First-principles data

When Hg2Mg3S4Se [R3m, no. 160] (+1% biaxial strain parallel to (0001)) is calculated with DFT (PBEsol), the volume is 25 Å³/atom.

We ran WC on BaCuSF (barium copper sulfur fluoride) [P4/nmm, no. 129] and found that its volume is 18 Å³/atom.

When Ag2Si2Sr [I4/mmm, no. 139] is calculated with DFT (PBEsol), the volume is 20 Å³/atom. In experiments on it, the volume is 20.11 Å³/atom (diffraction).

When ordered ZrSe0.5Te1.5 [Pm, no. 6] is calculated with r2SCAN+D3(BJ), the volume is 30 Å³/atom.

When BiCo3InS2 [R-3m, no. 166] (-3% biaxial strain parallel to (0001)) is calculated with DFT (PBEsol), the volume is 15 Å³/atom.

We ran PET-OMat-S (machine-learned potential) on AgFe2LiO4 [P2/m, no. 10] and found that its volume is 12 Å³/atom.

When δ-vanadium nitride is calculated with DFT (PBEsol), the volume is 9 Å³/atom. As measured, it has a volume of 8.77 Å³/atom (diffraction).

When cubic sodium sulfide (-0.5% biaxial strain parallel to (001)) is calculated with DFT (PBE), the volume is 23 Å³/atom. Experimentally, unstrained Na2S (Fm-3m) has a volume of 23.39 Å³/atom (diffraction).

We ran DFT (r2SCAN) on zincblende silicon carbide (+1.5% biaxial strain parallel to (001)) and found that its volume is 11 Å³/atom. In the lab, unstrained SiC (F-43m) shows a volume of 10.35 Å³/atom (diffraction).

When GaK3Se3 [P21/c, no. 14] is calculated with DFT (PBE), the volume is 33 Å³/atom.

When PdV3Zn8 [P4/mmm, no. 123] is calculated with MACE-MPA-0 (machine-learned potential) (remark: not the ground state), the volume is 14 Å³/atom.

We ran rigid-ion Morse (force field) on TiSiO4 (titanium orthosilicate) [C2, no. 5] (+1.5% biaxial strain parallel to (001)) and found that its volume is 20 Å³/atom.

We ran DFT (PBE) on Ni4SiGe3 [R3] and found that its volume is 13 Å³/atom.

When RbCuTiN2 [P-4m2] (+3% uniaxial strain along [100]) is calculated with PET-MAD-S 1.6 (machine-learned potential), the volume is 17 Å³/atom.

When O12SeW3 [Pmm2, no. 25] is calculated with DFT (PBEsol), the volume is 13 Å³/atom.

We ran PET-MAD-S 1.6 (machine-learned potential) on BC8 tin (+2% uniaxial strain parallel to [001]) and found that its volume is 33 Å³/atom. Measurements on unstrained Sn (I41/amd) find a volume of 27.05 Å³/atom (diffraction).

When AuNiSn8 [C222, no. 21] (-0.75% uniaxial strain parallel to [010]) is calculated with MACE-MPA-0 (machine-learned potential), the volume is 25 Å³/atom.

We ran PBE+D3(BJ) on MnC2O6 [P21/c] (spins alternating (001) planes) and found that its volume is 14 Å³/atom. Measurements on MnC2O6 (C2/c) find a volume of 14.68 Å³/atom (diffraction).

When alpha-germanium telluride [R3m, no. 160] (at 6 gigapascals) is calculated with SCAN, the volume is 24 Å³/atom. Experiment gives GeTe (Fm-3m) at ambient pressure a volume of 27.16 Å³/atom (diffraction).

When Ge2SbGaTe5 [P3m1] (P3m1 order with 30% unlike pairs) is calculated with DFT (LDA), the volume is 27 Å³/atom.

When O5SiW [I4mm, no. 107] is calculated with PET-OMAD-S+D3(BJ) (machine-learned potential), the volume is 15 Å³/atom.

When K4O4Pb [P-1, no. 2] (at 0.5 gigapascals) is calculated with DFT (PBE), the volume is 22 Å³/atom. Experiment gives K4O4Pb (P-1) at ambient pressure a volume of 20.79 Å³/atom (diffraction).

When BiLiO2 [R-3m, no. 166] is calculated with DFT (PBE), the volume is 14 Å³/atom. Experiment gives BiLiO2 (Ibam) a volume of 14.51 Å³/atom (diffraction).

When ZrTi2N3 [I4/mmm] is calculated with DFT (PBEsol), the volume is 10 Å³/atom.